First-principles data

FePtNi2 intermetallic in P2/m, +1.5% equibiaxial strain in (010); MACE-MPA-0 (machine-learned potential); cell volume per atom: 12.7 A^3/atom
lead antimonide PbSb in P4/mmm; DFT-PBE; cell volume per atom: 32.2 A^3/atom
zinc-blende SeZn in F-43m, +2% equibiaxial strain in (111); DFT-PBE; cell volume per atom: 24.3 A^3/atom; vs experiment: unstrained SeZn (F-43m): volume 22.55 Å³/atom (diffraction)
WNbAl10 intermetallic in P312, -1% axial strain in the [0001] direction; DFT-PBEsol; cell volume per atom: 15.5 A^3/atom
sodium zinc oxide Na2ZnO2 in P2_1/c; MACE-MPA-0 (machine-learned potential); cell volume per atom: 13.7 A^3/atom
GaAlN2 in P3m1; PET-OMat-S (machine-learned potential); cell volume per atom: 11.2 A^3/atom
strontium iridium vanadium oxide Sr2IrVO6 in I4/m; DFT-PBE; cell volume per atom: 12.0 A^3/atom
yttrium indium gallium oxide YInGa2O6 in Cm, -2.4% axial strain in the [100] direction; PET-OMAD-S (machine-learned potential); cell volume per atom: 12.1 A^3/atom
lithium silver chloride Li2AgCl3 in C2/m; DFT-PBE; cell volume per atom: 19.0 A^3/atom
GaIn3SSe3 in P3m1, external pressure of 4 GPa; PBE+D3(BJ); cell volume per atom: 24.6 A^3/atom
ordered Sn0.25Ge0.375Si0.375 in P3m1, external pressure of 2 GPa; GFN1-xTB (tight binding); cell volume per atom: 24.4 A^3/atom
ordered Zr0.5Ti0.5O2 in Cmmm; DFT-PBE; cell volume per atom: 11.9 A^3/atom